Calculated properties

| Crystal | Symmetry | System | Method | Remark | Result | lab value |
|---|---|---|---|---|---|---|
| potassium bismuth hafnium oxide (KBiHf2O6) | No. 38 | under biaxial strain of -1.5% in the (100) plane | DFT (PBEsol) | - | volume 13.6 Å^3/atom | - |
| α-HGaO2 | - | - | HSE06@PBE | - | calculated band-gap energy 5.36 eV | HGaO2 (Pnma): band gap 5.27 eV (film) |
| GeBi3SbTe7 | P3m1 | +2.4% uniaxial strain along [11-20] | DFT-LDA | doubtful: the gap is so narrow that the bands may be inverted | directionally averaged hole effective mass (harmonic mean) 0.054 mₑ | - |
| alpha-GeSe | Pnma | - | DFT-LDA | doubtful: it includes the strain energy of another functional's geometry | ΔHf -0.20 eV per atom | formation enthalpy -50.3 kJ/mol (298.15 K) |
| ZrSi3C2Ge2 | No. 160 | - | rev-vdW-DF2 | - | DOS within ~0.2 eV of EF 0.395 states/eV per atom | - |
| rhenium chloride (ReCl6) | No. 148 | [0001] axis strained uniaxially by -3% | rev-vdW-DF2 | - | total magnetic moment per atom 0.14 μB/atom | - |
| ordered CdS0.25Se0.75 | No. 47 | - | r²SCAN+rVV10 | - | volume 22.0 Å^3/atom | - |
| tungsten niobium chromium nitride (WNbCrN3) | No. 155 | - | SevenNet-l3i5 (machine-learned potential) | - | volume 10.0 Å^3/atom | - |
| thallium indium iodide (TlInI2) | No. 123 | - | RPBE | - | volume 42.8 Å^3/atom | - |
| ordered Cd0.5Zn0.5Te | No. 156 | (0001) in-plane biaxial strain of +1.5%, no out-of-plane cell relaxation | DFT (PBE) | - | lowest zone-centre optic mode frequency (negative when imaginary) 35.51 1/cm | - |
| indium gallium arsenide (In2GaAs3) | No. 119 | - | DFT (PBEsol) | - | a 4.204 Å; lattice parameter c 17.88 Å; crystallographic density Dx 5.507 g cm⁻³; mean nearest-neighbor separation 2.555 Å; shortest bond length from Ga to its first coordination sphere 2.493 Å; longest Ga–neighbour distance in the first coordination sphere 2.493 Å | - |
| tantalum titanium silicide (TaTi3Si4) | No. 47 | under biaxial strain of +4.5% in the (001) plane | optB86b-vdW | - | volume 15.5 Å^3/atom | - |
| ordered Si0.5Ge0.5 | No. 156 | [0001] axis strained uniaxially by +1% | Tersoff (force field) | without LO-TO splitting | ω_max(Γ) 501 1/cm | Si0.5Ge0.5 (diamond-type random alloy, Fd-3m): highest zone-centre phonon 490 cm⁻¹ (film, 300 K, Raman scattering) |
| MoNbS2Se2 | No. 156 | - | PBE+D3(BJ) | - | a 3.285 Å; lattice parameter c 12.24 Å; crystallographic density Dx 5.963 g cm⁻³; mean nearest-neighbor separation 2.474 Å | - |
| Nb2WMo | Cmm2 | +0.8% uniaxial strain along [100] | PET-MAD-S 1.6 (machine-learned potential) | - | volume 17.0 Å^3/atom | - |
| lithium manganese arsenide (LiMnAs) | No. 129 | - | DFT (PBE) | - | total magnetic moment per atom 0.55 μB/atom | - |